DFT results

Calculations on A15 SnTa3 ((110) plane strained biaxially by -1%) with r2SCAN yield a volume of 18.5 Å³/atom. As measured, unstrained SnTa3 (Pm-3n) has a volume of 18.36 Å³/atom (diffraction).

With MACE-MPA-0 (machine-learned potential), we obtain for Mn4Fe8NiPd (C2) a volume of 11.8 Å³/atom.

With HISS, we obtain for Ta6FeSb2 (P-62m) a calculated band gap of 0.00 eV.

With r2SCAN, we obtain for Cu2CdGeS2Te2 (Fmm2) (remark: doubtful: the gap is so narrow that the bands may be inverted) a mean electron effective mass of 0.08 m_e.

Calculations on GaIn4P2Sb3 (#5) with optB88-vdW yield a density of states within about 0.2 eV of the Fermi level of 0.406 states/eV per atom.

With BEEF-vdW, we obtain for BiCl4Cu2S2Sb (#38) a median energy of the optical transitions of 4.345 eV.

With SevenNet-0 (machine-learned potential), we obtain for Co7Cu (#225) a volume of 11.1 Å³/atom.

Calculations on Br5RbZn2 (#5) with PET-MAD-S 1.6 (machine-learned potential) yield a formation energy of -1.42 eV/atom.

With PET-MAD-S 1.6 (machine-learned potential), we obtain for Al5As3B3P5 (#160) a bulk modulus of 93 GPa.

Calculations on Cl6In2Zr (#162) (pressurized to 6 GPa) with LDA yield a calculated band gap of 0.82 eV.

Calculations on CsCl-type barium selenide with PET-OMat-S+D3(BJ) (machine-learned potential) yield a volume of 31.0 Å³/atom. In the lab, BaSe (Fm-3m) shows a volume of 35.94 Å³/atom (diffraction).

Calculations on α-quartz silica (#154) with PBEsol yield a volume of 12.8 Å³/atom. Experimentally, it has a volume of 12.57 Å³/atom (diffraction).

With r2SCAN, we obtain for Te4Ti3 (#166) (remark: doubtful: it includes the strain energy of another functional's geometry) a formation energy of -0.53 eV/atom.

Calculations on LuGeTeO6 (P312) (on the lattice of LaGeTeO6) with r2SCAN+rVV10 (remark: doubtful: the average over energy may be far from the value at the Fermi level itself, and can even change the other way) yield a density of states within about 0.2 eV of the Fermi level of 0.503 states/eV per atom.

With GW (G₀W₀@HSE06), we obtain for CTAS (Al3Ca3O14Si2Ta) a calculated band gap of 7.78 eV.

Calculations on Bi2O5S (#1) with rMS-RPBEl yield a mean electron effective mass of 0.76 m_e.

With LDA, we obtain for C14H12F4I2N2 (#14) a volume of 10.8 Å³/atom. In experiments on it, the volume is 12.43 Å³/atom (123 K, diffraction).

Calculations on In2Pu (#227) with LDA yield a net magnetic moment of 1.94 μB/atom.

With PBEsol, we obtain for As2AuCs4Cu (#12) a volume of 34.1 Å³/atom.

With LDA, we obtain for TiFe2In (P4/mmm) (spins 90° spiral) a net magnetic moment of 0.00 μB/atom.

Calculations on RuTa8 (#139) ((100) plane strained biaxially by -1.5%) with r2SCAN yield a lattice constant c of 3.199 Å, a density of 16.56 g/cm³, a mean distance to the nearest neighbour of 2.797 Å, a shortest distance from Ta to its first shell of neighbours of 2.779 Å, a longest distance from Ta to its first shell of neighbours of 3.380 Å and a strain normal to the (100) plane of 1.694 %.

Calculations on Ag2GeHgSeTe3 (#8) (ordered, space group Cm, 50% unlike pairs) with LDA yield a density of states within about 0.4 eV of the Fermi level of 0.187 states/eV per atom.

Calculations on C4H8N10O8 (#2) (pressurized to 1 GPa) with PET-OMat-S+D3(BJ) (machine-learned potential) (remark: without LO-TO splitting) yield a highest zone-center phonon frequency of 3352 cm-1.

Calculations on titanite-type CaSi2O5 (C2/c) with AK13 (remark: doubtful) yield a hole mass (harmonic mean over directions) of 2.980 m_e.